Task: estimate the r2SCAN meta-GGA result for a neutral Y vacancy (V_{Y}) in Y2Pd6B (space group Fm-3m, cubic) (36-atom supercell, referenced to the pure elements).
Answer: ΔEf 2.83 eV

Task: estimate the vdW-DF3-opt1 result for Pb substituting for In in AuCu4In (space group F-43m) (1 in 4).
Answer: ΔE_sub 0.71 eV

Q: What does MS-PBEl give for the (110) face of Mg2PdBi (space group P4/mmm, tetragonal) (9.3 Å slab) (remark: doubtful)?
A: The DOS within ~0.2 eV of EF is 0.514 states/eV per atom.

Task: estimate the r2SCAN meta-GGA result for Fe6Al2B (space group P-62m, hexagonal).
Answer: cell volume per atom 11.5 Å³ per atom

Task: estimate the DFT (PBEsol) result for Y2ScCu3 (space group P4/mmm, tetragonal).
Answer: elastic constant C33 133.6 GPa, elastic constant C44 40.17 GPa, Poisson's ratio νH in the Hill approximation 0.301, polycrystalline longitudinal sound velocity 4.706 km/s, transverse sound velocity vt of the polycrystalline aggregate 2.509 km/s and Debye temperature derived from elastic moduli 313.5 K

Q: What does DFT (PBEsol) give for a neutral Zn vacancy (site 2 of 2) in Pd5AgZn4 (space group P4/mmm) (40-atom cell, from the pure elements)?
A: The ΔEf is 2.01 eV.

Task: estimate the PET-OMat-S (machine-learned potential) result for Nb5VIrAu (space group Pmm2).
Answer: compression modulus 195 GPa

Q: What does AM05 give for ordered ZnIn0.5Al1.5O4 (space group R-3m, rhombohedral)?
A: The calculated largest Eg near the Fermi energy is 2.868 eV and the calculated energy gap between occupied and unoccupied states is 2.868 eV.

Task: estimate the PET-OMat-S (machine-learned potential) result for the (100) face of TlInSe (space group C2/m, monoclinic) (16.2 Å slab).
Answer: E_surf 0.13 J/m²

Task: estimate the GAM result for the (010) face of Ca3PdCu (space group P21/m, monoclinic) (6.3 Å slab).
Answer: work function Φ 2.62 eV

Q: What does r2SCAN meta-GGA give for InAg3Ga4S8 (space group P4/m, tetragonal)?
A: The cell volume per atom is 21.1 Å³ per atom.

Q: What does r2SCAN meta-GGA give for a neutral O vacancy (next to 4 Y) in Y2Ni2O7 (space group Fd-3m) (44-atom cell)?
A: The total magnetization of the cell is 2 μB and the maximum local spin moment is 0.305 μB.

Q: What does vdW-DF3-opt2 give for a Ta dopant on a Zr site (Ta_{Zr}) (site 2 of 3) in Zr5Ti2N7 (space group I4/mmm, tetragonal) (with 20% tantalum)?
A: The DOS within ~0.4 eV of EF is 0.415 states/eV per atom.

Q: What does DFT (PBEsol) give for neutral antisite Co on the Rh sublattice (Co_{Rh}) (next to 6 La and 1 Pt) in La6Rh2CoPt (space group R3, rhombohedral) (30 atoms/cell)?
A: The DOS within ~0.4 eV of EF is 0.760 states/eV per atom.

Q: What does DFT (PBEsol) give for the neutral H self-interstitial (H_{i}) in CsHSe (space group R3m, rhombohedral) (36 atoms/cell) (remark: doubtful: two programs disagree under PBEsol)?
A: The maximum local spin moment is 0.294 μB.

Task: estimate the HSE06 hybrid DFT result for a Si dopant on a Sb site (Si_{Sb}) in Hf5CuSb3 (space group P63/mcm, hexagonal) (site fraction 1/12).
Answer: DOS within ~0.4 eV of EF 0.445 states/eV per atom

Task: estimate the optB88-vdW result for a Sb dopant on a Rh site (Sb_{Rh}) in L12 VRh3 (site fraction 1/24).
Answer: DOS within ~0.4 eV of EF 0.882 states/eV per atom

Q: What does r2SCAN meta-GGA give for ordered Zn0.5Cd0.5SiAs2 (space group I-4, tetragonal)?
A: The cell volume per atom is 22.7 Å³ per atom.

Task: estimate the r2SCAN meta-GGA result for ordered ZrPdSn0.25Ge0.25Si0.5 (space group Pm, monoclinic).
Answer: average electron effective mass 0.66 m₀

Task: estimate the DFT (PBEsol) result for the (100) face of SrCaGe (space group P4/nmm, tetragonal) (12.2 Å slab).
Answer: conduction band minimum below the vacuum level 2.83 eV

Q: What does DFT (PBEsol) give for a Mg dopant on a Pt site (Mg_{Pt}) in fluorite-type PtAl2 (site fraction 1/8)?
A: The ΔE_sub is 3.88 eV.

Q: What does DFT-LDA give for ordered Cs0.5K0.5MgSb0.5As0.5 (space group Imm2, orthorhombic) (remark: doubtful: it includes the strain energy of another functional's geometry)?
A: The E_form is -0.72 eV per atom.

Q: What does DFT (PBEsol) give for ZrTa4C3 (space group P63/mmc, hexagonal)?
A: The E_form is -0.55 eV per atom.

Task: estimate the SOGGA result for CoPdNi2 (space group Cm, monoclinic).
Answer: DOS within ~0.4 eV of EF 1.257 states/eV per atom, spin polarization near the Fermi level -64.18 % and maximum local spin moment 1.786 μB

Q: What does r2SCAN meta-GGA give for a freestanding sheet of HfSbSe4 (space group C2/m, monoclinic) (4L)?
A: The DOS within ~0.2 eV of EF is 0.317 states/eV per atom.

Q: What does DFT (PBEsol) give for an In dopant on an Ag site (In_{Ag}) in MgY3Ag4 (space group P4/mmm, tetragonal) (site fraction 1/16)?
A: The ΔE_sub is -0.43 eV.

Q: What does PBEsol+DMFT give for a neutral Ge vacancy (V_{Ge}) in Mn6Ge2P (space group P-62m, hexagonal) (27 atoms/cell)?
A: The max. long-lived d moment (PM state) is 3.227 μB and the largest unscreened (instantaneous) d-shell local moment is 3.446 μB.

Task: estimate the HSE06 hybrid DFT result for the (110) face of AlN (space group P42/mnm, tetragonal) (13.1 Å slab).
Answer: calculated minimum direct band gap 3.763 eV
As measured, AlN (F-43m) has a smallest direct gap of 5.93 eV (film, spectroscopic ellipsometry).

Task: estimate the r2SCAN meta-GGA result for the (100) face of Hf2ZrC3 (space group I4/mmm, tetragonal) (9.8 Å slab).
Answer: E_surf 3.68 J/m²

Q: What does DFT-LDA give for the (10-10) face of Sr2MgS3 (space group P-3m1, trigonal) (14.0 Å slab)?
A: The ionization potential is 4.27 eV.

Q: What does DFT-LDA give for the (001) face of V11Co (space group Immm, orthorhombic) (12.3 Å slab)?
A: The work function Φ is 5.12 eV.

Task: estimate the DFT (PBEsol) result for a Na dopant on a Pd site (Na_{Pd}) in kotulskite (PdTe) (site fraction 1/16).
Answer: DOS within ~0.4 eV of EF 0.499 states/eV per atom